Q: What does PBEsol give for Pb2ZrTiO6 (Pmm2, no. 25) ((010) in-plane biaxial strain of +1.5%)?
A: The ΔE vs. the undeformed cell is 3.128 meV/atom and the mean in-plane normal stress in the tension-positive convention is 2.657 GPa.

Q: What does MACE-MPA-0 (machine-learned potential) give for TaNb3Se8 (P2/m) (+1.5% uniaxial strain along [100], other dimensions held)?
A: The ΔE vs. the undeformed cell is 0.685 meV/atom and the stress along the uniaxial loading direction (positive for tension) is 0.572 GPa.

As measured, WMoS2Se2 (alloy, P63/mmc) has an optical gap of 1.74 eV (nanostructure, UV-Vis absorbance).
Q: What does LDA (VWN) give for WMoS2Se2 (P3m1, no. 156)?
A: The calculated band-gap energy is 0.6 eV.

Q: What does PET-MAD-S 1.6 (machine-learned potential) give for Cs2SnGeI6 (P4/mmm, no. 123) (remark: without LO-TO splitting)?
A: The maximum zone-center phonon frequency (no LO-TO splitting) is 122 cm^-1.

Task: estimate the PBEsol result for Nb6CN2 (P312, no. 149).
Answer: DOS within ~0.2 eV of EF 0.339 states/eV per atom

Task: estimate the PBE+rVV10L result for FePd4 (R-3m) (on the lattice of FeCu4).
Answer: calculated band-gap energy 0.0 eV

Q: What does RPBE give for SnSi2O6 (C2, no. 5) (remark: doubtful)?
A: The directionally averaged hole effective mass (harmonic mean) is 2.872 mₑ.

Q: What does PBE give for Sn7Ge (P-43m, no. 215) ((110) in-plane biaxial strain of +1.5%)?
A: The V/N is 36 A^3/atom.

Task: estimate the MACE-MPA-0 (machine-learned potential) result for CaMnSnO4 (Imma, no. 74).
Answer: B0 121 GPa

Experimentally, ZrTiO4 (orthorhombic, Pbcn) has a density of 5.15 g/cm³ (theoretical density from unit cell).
Task: estimate the PBEsol result for ZrTiO4 (P2/c, no. 13).
Answer: lattice parameter a 5.477 angstrom, b-axis length 5.494 angstrom, lattice parameter c 5.761 angstrom, crystal density 4.400 g/cc, ⟨dNN⟩ 1.947 angstrom and conventional-cell β 117.8 degrees

Q: What does r2SCAN give for HfZrN2 (P-6m2) (+3.6% uniaxial strain along [0001]) (remark: doubtful)?
A: The average vF is 5.579 10⁵ m/s.

Task: estimate the BLYP result for an atomically thin sheet of FeOCl (remark: not the ground state).
Answer: electron work function 6.3 eV

Task: estimate the LAK result for Pb2FeBiO6 (P4/mmm, no. 123) (using the Pb2FeNbO6 cell parameters).
Answer: calculated band-gap energy 0.0 eV

Q: What does PBEsol give for hexagonal VSi2?
A: The DOS within ~0.2 eV of EF is 0.583 states/eV per atom.

Q: What does PET-OMat-S (machine-learned potential) give for Cs2VPbBr6 (Fm-3m, no. 225)?
A: The B0 is 23 GPa.

Measurements on LiH2OCl (Cmcm) find a volume of 11.10 Å³/atom (diffraction).
Task: estimate the PET-OMat-S (machine-learned potential) result for LiH2OCl (Cmcm, no. 63).
Answer: V/N 11 A^3/atom